First-principles data

Ag2RuBr6 [Fm-3m]
functional: r²SCAN
remark: not the ground state
volumetric mass density: 5.418 g/cm3
mean nearest-neighbour distance: 2.689 Å
a: 9.920 Å
mean bond length between the Ag site and its 12 nearest neighbours: 3.507 Å

Zn4SeSPo2 [I-4]
functional: HSE
remark: without LO-TO splitting
top zone-centre optical mode: 276 cm-1

Ag3CoAl4 [P4/mmm]
functional: MACE-MPA-0 (machine-learned potential)
volume: 15.2 A^3/atom

AgPd5Al4 [P4/mmm]
functional: DFT-LDA
volume: 14.0 A^3/atom

CaPtAs2O8 [C2/m]
functional: GGA-PBEsol
polycrystalline shear modulus in the Voigt-Reuss-Hill approximation: 37.37 GPa
VRH-averaged elastic modulus E: 94.09 GPa
Poisson's ratio (Hill): 0.259
longitudinal sound velocity vl (polycrystalline): 4.579 km/s
transverse acoustic velocity vT in polycrystalline form: 2.613 km/s

L12 Pd3Sn [Pm-3m], +2.4% biaxial strain in the (001) plane
functional: GGA-PBEsol
volume: 16.0 A^3/atom
observed: unstrained Pd3Sn (Pm-3m): volume = 15.61 Å³/atom (diffraction)

PtTe2 [Pnnm]
functional: HISS
remark: without LO-TO splitting
top zone-centre optical mode: 166 cm-1

BeAlSiP3 [Cc]
functional: GGA-PBEsol
directional harmonic mean hole mass ⟨1/mh*⟩⁻¹: 0.436 m_e
polycrystalline shear modulus in the Voigt-Reuss-Hill approximation: 57.61 GPa
VRH-averaged elastic modulus E: 143.1 GPa
frequency of the highest optical mode at Γ in the computed cell: 586.2 cm-1
Poisson's ratio (Hill): 0.241
longitudinal sound velocity vl (polycrystalline): 8.302 km/s

MgSc2Ti [P4/mmm]
functional: SCAN
E_f: 0.01 eV atom⁻¹

CaCu4In [F-43m], uniaxial strain ∥ [001]: -1.5%
functional: LDA (VWN)
electronic density of states near the Fermi level (within about 0.2 eV): 0.471 states/eV per atom

SrCa2PbTeSe3 [Pm]
functional: r²SCAN
lowest ω_opt(Γ) (< 0 if imaginary): 34.26 cm-1

SrRu2S4O2 [C2], +1% equibiaxial strain in (001)
functional: MS1
calculated band gap: 0.00 eV

K2Pb2O3 [I213]
functional: GGA-PBEsol
E_f: -1.28 eV atom⁻¹

LiSrZnF6 [P312], +0.75% equibiaxial strain in (0001)
functional: r²SCAN
calculated band gap: 0.00 eV

SnB2TiO6 [R-3], -0.8% equibiaxial strain in (11-20)
functional: rev-vdW-DF2
calculated lowest direct bandgap: 1.976 eV

Ga2AlB2Sb5 [R3m]
functional: GGA-PBEsol
remark: without LO-TO splitting
top zone-centre optical mode: 565 cm-1

K3AuSeS [R3c]
functional: GGA-PBEsol
calculated band gap: 2.30 eV

1T-platinum(IV) selenide [P-3m1], cell parameters taken from CrSe2
functional: rVV10
lowest ω_opt(Γ) (< 0 if imaginary): 164.5 cm-1

Pb2TeCl2 [P-3m1]
functional: DFT-LDA
remark: without LO-TO splitting
top zone-centre optical mode: 182 cm-1

CdHg6S7 [R3m]
functional: DFT-LDA
remark: doubtful: it includes the strain energy of another functional's geometry
E_f: -0.38 eV atom⁻¹

Ta3Al5 [Fmm2]
functional: GGA-PBEsol
remark: without LO-TO splitting
top zone-centre optical mode: 312 cm-1

SbO2At [Cmcm], -1% equibiaxial strain in (001)
functional: HSE06+D3(BJ)
volume: 18.8 A^3/atom

Sc3InN4 [I4/mmm], at 3 GPa
functional: DD-RSH-CAM
calculated lowest direct bandgap: 1.909 eV

SnTiO3 [P2_1/m], cell parameters taken from PbTiO3
functional: r²SCAN
mean nearest-neighbour distance: 1.906 Å
mean bond length between the Sn site and its 5 nearest neighbours: 2.473 Å